Computed values

1. Ba1 Bi1 Pd2 Sb1 in Pmm2, No. 25, (010) slab, 12.2 Å slab: r2SCAN N(E) within ~0.2 eV of E$_{F}$ 0.514 states/eV per atom
2. matlockite-type bismuth oxyiodide, two-dimensional crystal, number of layers: 3: r2SCAN+D3(BJ) cleaving energy 0.3 J/m²
3. wurtzite CdTe in P63mc, (11-20) surface, 9.2 Å film: r2SCAN+D4 CBM depth below vacuum 3.5 eV [expt.: CdTe (F-43m): electron affinity = 4.28 eV]
4. zinc-blende indium phosphide in F$\bar{4}$3m, No. 216, (110) slab, 16.8 Å slab: HSE06@PBE theoretical energy band gap 1.4 eV [expt.: bulk InP (cubic (-43m), F-43m): band gap = 1.35 eV]
5. barium europium oxide BaEu$_{3}$O$_{4}$ in Pm$\bar{3}$m, No. 221: PBE transverse sound velocity v$_{t}$ of the polycrystalline aggregate 2.605 km s⁻¹, Debye characteristic temperature from elastic data 330.3 K
6. Zn2SSe in R3m, (11-20) surface, 5.8 Å film: PBE+D3(BJ) VBM depth below vacuum 5.8 eV
7. hafnium disulfide (HfS$_{2}$) in P6$_{3}$mc, No. 186, two-dimensional crystal, number of layers: 2: r2SCAN+rVV10 VBM depth below vacuum 6.6 eV
8. gupeiite (triiron silicide), (110) slab, 5.9 Å slab: BLYP (remark: doubtful: it includes the strain energy of another functional's geometry) surface energy σ 1.6 J/m²
9. indium aluminum sulfide InAlS$_{3}$ in Cm, No. 8, two-dimensional crystal, number of layers: 3: revPBE+D3(BJ) (remark: doubtful) VBM depth below vacuum 6.4 eV
10. scandium indium nitride Sc$_{5}$InN$_{6}$ in C2/m, No. 12, (100) slab, 9.6 Å slab: PBE VBM depth below vacuum 3.5 eV
11. beryllium zinc cadmium telluride BeZnCdTe$_{3}$ in Cc, No. 9: PBE conduction-band effective mass 0.12 mₑ
12. ordered In$_{0.5}$Ga$_{0.5}$As in P1, No. 1, neutral indium antisite on the gallium site (In$_{\mathrm{Ga}}$) (site 1 of 3), 24-atom simulation cell, with respect to the elemental phases: r2SCAN (remark: doubtful) formation enthalpy 0.2 eV